Simulation summary

## B1 indium(III) nitride, on the lattice of ScN
r2SCAN+rVV10 results
computed smallest direct gap: 2.372 eV
measured: unstrained InN (P63mc): band gap = 0.7 eV (approximate)

## LaScO3 (P63/mmc), +3% uniaxial strain along [0001]
GW (G0W0@PBE) results
computed smallest direct gap: 5.260 eV
measured: unstrained LaScO3 (Pnma): band gap = 6.0 eV (onset of optical conductivity)

## monoclinic GeSiO4 (C2), +1.6% biaxial strain in the (001) plane
PBE0@PBE results
computed smallest direct gap: 7.047 eV

## tetragonal yttrium tantalate (P-4m2)
HSEsol results
computed smallest direct gap: 4.220 eV
measured: YTaO4 (C2/c): band gap = 5.0 eV (transmittance)

## trigonal Zn3S2Se (P3m1), +4.5% biaxial strain in the (0001) plane
GLLB-SC results
computed smallest direct gap: 2.477 eV

## rhombohedral K4ZnBiAs (R3m), -0.5% biaxial strain in the (10-10) plane
GGA-PBE results
computed smallest direct gap: 0.538 eV

## tetragonal HfSnSi2O8 (I-4m2), +4.5% shear strain between [100] and [001]
HSE06@PBE results
computed smallest direct gap: 4.397 eV

## α-gallium(III) oxide (R-3c), +2.4% biaxial strain in the (0001) plane
GW (G0W0@PBE) results
computed smallest direct gap: 4.173 eV
measured: unstrained Ga2O3 (α (corundum), R-3c): smallest direct gap = 5.3 eV

## hexagonal WMoS4 (P-6m2)
mBJ results
computed smallest direct gap: 1.521 eV
measured: Mo0.5W0.5S2 (alloy, P63/mmc): smallest direct gap = 1.86 eV (300 K, A exciton transition energy, exciton binding not added)

## monoclinic In2GaAlO6 (Cm)
GGA-PBEsol results
computed smallest direct gap: 1.847 eV

## tetragonal Lu2ScAlO6 (I4/m)
GGA-PBEsol results
computed smallest direct gap: 3.585 eV

## orthorhombic indium monosulfide (Pnnm), +4.5% shear strain between [100] and [001]
GGA-PBEsol results
computed smallest direct gap: 1.466 eV
measured: unstrained InS (orthorhombic, Pnnm): smallest direct gap = 2.58 eV (single crystal, 10 K, optical absorption)

## Li2TaNbO6 (R-3), -3.6% uniaxial strain along [0001]
HSE06@PBE results
computed smallest direct gap: 4.775 eV

## AlAsS2Se2 (P-4), -1% uniaxial strain along [110]
HSE06@PBE results
computed smallest direct gap: 1.965 eV

## GeSi4C5 (P3m1), +1% biaxial strain in the (0001) plane, other dimensions held
PBE+D3 results
computed smallest direct gap: 2.808 eV

## Sn2SSe3, atomically thin sheet
GGA-PBEsol results
computed smallest direct gap: 0.868 eV

## tetragonal niobium(V) oxychloride (P42/mnm), at 4.5 GPa
rSCAN results
computed smallest direct gap: 2.672 eV

## orthorhombic titanium orthosilicate (Cmmm), +0.8% uniaxial strain along [100]
HSE06 results
computed smallest direct gap: 2.648 eV

## galena (lead(II) sulfide), +0.75% biaxial strain in the (001) plane
GW (G0W0@PBE) results
computed smallest direct gap: 0.848 eV
measured: unstrained PbS (rocksalt, Fm-3m): smallest direct gap = 0.41 eV (300 K, direct)

## SnGe2SiO8 (Pmmm), +0.75% biaxial strain in the (001) plane
PBE0@PBE results
computed smallest direct gap: 3.701 eV

## rhombohedral Sc3InAlN5 (R3m), +3% biaxial strain in the (0001) plane
GGA-PBEsol results
computed smallest direct gap: 1.480 eV

## trigonal InGa3Se3S (P3m1), +4.5% shear strain between [11-20] and [0001]
PBE+D3(BJ) results
computed smallest direct gap: 0.559 eV

## tetragonal HfSn2O6 (I4/mmm)
GW (G0W0@PBEsol) results
computed smallest direct gap: 2.131 eV

## monoclinic NaP2BiSe6 (P21), +1% biaxial strain in the (001) plane
GGA-PBE results
computed smallest direct gap: 1.786 eV

## Mo4Se7Te (Pm), +3% biaxial strain in the (001) plane
r2SCAN+rVV10 results
computed smallest direct gap: 1.012 eV

## beta-quartz silicon dioxide, -1.2% biaxial strain in the (0001) plane
GGA-PBE results
computed smallest direct gap: 5.691 eV
measured: unstrained SiO2 (P42/mnm): optical gap = 8.75 eV (single crystal, 290 K, optical absorption threshold)

## NaNbO3 (R3c)
LDA results
computed smallest direct gap: 2.674 eV
measured: NaNbO3 (Pbcm): smallest direct gap = 4.45 eV (295 K, spectroscopic ellipsometry)

## monoclinic Cd7SeSTe5 (Cm)
HSEsol results
computed smallest direct gap: 1.167 eV

## hexagonal BiNbC2 (P63mc), at 1 GPa
HSE06+D3(BJ)-ATM results
computed smallest direct gap: 1.350 eV

## orthorhombic GeHfO3 (Amm2)
r2SCAN+rVV10 results
computed smallest direct gap: 3.333 eV

## trigonal ZrSiC2 (P3m1)
RPBE results
computed smallest direct gap: 0.490 eV

## monoclinic Ca4SnPbO8 (P2/m), -3% biaxial strain in the (100) plane
mBJ results
computed smallest direct gap: 3.476 eV